First-principles data

Task: estimate the r²SCAN result for W4AlC2As (P-6m2, no. 187).
Answer: theoretical bandgap energy 0.00 eV

Q: What does PBEsol on HSE06 bands+SOC give for gallium monosulfide (R-3m, no. 166) (ε_[11-20] = -1%, uniaxial)?
A: The mean mobility of electrons over crystal directions at 300 K is 83.53 cm² V⁻¹ s⁻¹, the electron mobility parallel to the applied stress at 300 K is 53.80 cm² V⁻¹ s⁻¹, the average μe perpendicular to the stress direction at T = 300 K is 98.39 cm² V⁻¹ s⁻¹, the hole mobility μh at 300 K (averaged over directions) is 65.06 cm² V⁻¹ s⁻¹, the 300 K mobility of holes in the loading direction is 18.20 cm² V⁻¹ s⁻¹ and the mean transverse hole mobility μh (⊥ loading axis, T = 300 K) is 88.49 cm² V⁻¹ s⁻¹.
Experimentally, unstrained GaS (P63/mmc) has an electron mobility of 12 cm²/(V s) (Hall mobility) and a hole mobility of 80 cm²/(V s) (295 K).

Q: What does optB88-vdW give for Rb2PdF2Br2 (Pmm2)?
A: The V/N is 27.3 Å³ per atom.

Task: estimate the r²SCAN result for NaRhBr6 (R-3, no. 148) (remark: doubtful).
Answer: cell parameter along the c axis 16.99 Å